Computed values

| formula | symmetry | lab value | method | remark | result |
|---|---|---|---|---|---|
| Gd3Si2O8Br | Ima2 | - | hybrid DFT (HSE06) | - | computed E_g^dir 5.66 eV |
| PbY2I2 | R-3m | - | hybrid DFT (HSE06) | - | computed E_g^dir 0.98 eV |
| Zn2SnGeP4 | I-4 | - | hybrid DFT (HSE06) | - | computed E_g^dir 2.06 eV |
| lanthanum copper oxytelluride (LaCuOTe) | P4/nmm | band gap 2.4 eV (powder, optical measurement) | hybrid DFT (HSE06) | - | computed E_g^dir 2.17 eV |
| Ag2HgGeSe3S | Cm | - | hybrid DFT (HSE06) | - | computed E_g^dir 0.83 eV |
| Li3Cd2SbO6 | C2/m | - | hybrid DFT (HSE06) | - | computed E_g^dir 3.81 eV |
| boron subphosphide (B6P) | R-3m | - | hybrid DFT (HSE06) | - | computed E_g^dir 3.47 eV |
| Ag2HgSnTe2S2 | C2 | - | hybrid DFT (HSE06) | - | computed E_g^dir 0.65 eV; computed SOC-corrected band gap 0.55 eV |
| Na2MgSiO4 | Pc | - | hybrid DFT (HSE06) | - | computed E_g^dir 5.75 eV |
| Li2CdSiSe4 | I-4 | - | hybrid DFT (HSE06) | - | computed E_g^dir 3.56 eV; computed SOC-corrected band gap 3.42 eV |
| AgInGeS4 | I-4 | - | hybrid DFT (HSE06) | - | computed E_g^dir 2.63 eV |
| K2SnS2 | P2_1/c | - | hybrid DFT (HSE06) | - | computed E_g^dir 3.04 eV |
| scheelite-type samarium vanadate | - | - | hybrid DFT (HSE06) | 4f levels left out | computed E_g^dir 4.55 eV |
| Ba3PdAs2 | R-3m | - | DFT (r2SCAN) | - | computed E_g^dir 1.50 eV |
| pyrite-type zinc diselenide | - | - | hybrid DFT (HSE06) | - | computed E_g^dir 1.93 eV |
| YTa3N6 | P2_1/m | - | r2SCANh | - | computed E_g^dir 1.38 eV; ρ 10.53 g/cm^3; energy relative to competing phases 57 meV/atom |